Simulation summary

Compound & Symmetry & System & Functional & Result & observed \\
\hline
Al₃Ru₂ & I4/mmm & - & DFT-r2SCAN & calculated band gap 0.00 eV & - \\
Hf15OsO32 & P1 & (1-31) surface & DFT-r2SCAN & E_surf 1.47 J m-2 & - \\
Al₂Zn₂S₅ & P2₁ & - & DFT-r2SCAN & bulk modulus K 47 GPa & - \\
TiNb2MoO10 & P21 & - & G0W0@r²SCAN & calculated QP gap at the G0W0 level 3.12 eV & - \\
(011̄) SnBeMg₁₅Si₁₅As₃₂ surface & P1 & - & DFT-r2SCAN & E_surf 0.75 J m-2 & - \\
(011̄2) BiSiBO₅ surface & P3₁ & - & DFT-r2SCAN & E_surf 0.93 J m-2 & - \\
(100) IrNi₃As₄Se₄ surface & P1 & slab: large & the study of adsorption in BEEF-vdW (on RPBE's structures) & BEEF-vdW error estimate for E_ads(H) 0.11 eV; BEEF-vdW error estimate for E_ads(S) 0.22 eV; BEEF-vdW ensemble standard deviation of E_ads(H) − E_ads(S) 0.23 eV & - \\
Mg₂GeTe₄ & I4̄ & - & r²SCAN+rVV10 & crystal density 4.58 g/cm3; energy above the convex hull of competing phases 58 meV atom⁻¹; cohesive energy of the solid 3.09 eV atom⁻¹ & - \\
Al₃Fe₂ & C2/m & - & DFT-r2SCAN & maximum on-site magnetic moment 2.23 Bohr magnetons; μ_0M_s 0.00 T; modulus of the electron spin polarization P(EF) 0.00 %; energy by which FM order is favored over the best competing order -10 meV per magnetic atom & - \\
Pt₂Ru₃Ti₃ & P2/m & - & DFT-r2SCAN & E_form -0.68 eV atom⁻¹ & - \\
Be3TaN3 & P63/mmc & (10-10) surface & DFT-r2SCAN & E_surf 1.50 J m-2 & - \\
RbMg₆BF₁₆ & C2/m & - & DFT-r2SCAN & bulk modulus K 45 GPa & - \\
half-Heusler SnIrTa & - & - & DFT-r2SCAN & calculated minimum direct energy gap 1.86 eV & smallest direct gap = 2.4 eV (powder, diffuse reflectance) \\
Sc₂₄PoTe₁₂S₂₃ & Pmm2 & - & HSEsol & E_form -1.88 eV atom⁻¹ & - \\
W₃NaCN₃ & P3̄m1 & - & DFT-r2SCAN & E_form -0.52 eV atom⁻¹ & - \\
NiLa₂BaO₅ & P4̄2₁m & - & r²SCAN+U+rVV10 & energy above the convex hull of competing phases 42 meV atom⁻¹ & - \\
(201̄) GaAg₃Mg₂ surface & Cmmm & - & DFT-r2SCAN & E_surf 0.82 J m-2 & - \\
Ca₅(HAsO₄)₂(AsO₄)₂·4H₂O & C2/c & - & DFT-r2SCAN & E_form -1.88 eV atom⁻¹ & - \\
MgLaSrSbO₆ & P2₁ & - & DFT-r2SCAN & shear elastic modulus 81 GPa; E 205 GPa & - \\
Sc₂Te₂Se & Immm & - & DFT-r2SCAN & E_form -1.57 eV atom⁻¹ & - \\
(112̄1) AlB2-type YB₂ surface & P6/mmm & - & DFT-r2SCAN & workfunction 2.49 eV & - \\
Ni2Cu5Sn6Sb2 & P-3m1 & (0001) surface, slab: large & DFT-r2SCAN & Ead of S using r²SCAN -0.01 eV & - \\
ReV₅Si₂ & P4̄b2 & - & DFT-r2SCAN & magnetic moment 0.00 Bohr magnetons per atom & - \\
Mg₃K₃H₂F₇ & P4/mmm & - & DFT-r2SCAN & self-trapped hole (STH) binding energy 0.67 eV; depth of the hole polaron level 3.20 eV & - \\